[optB88-vdW] PtGe₂ in Fm-3m, no. 225: volume = 19.4 A^3/atom; vs measured: PtGe2 (Pnnm): volume = 17.39 Å³/atom (diffraction)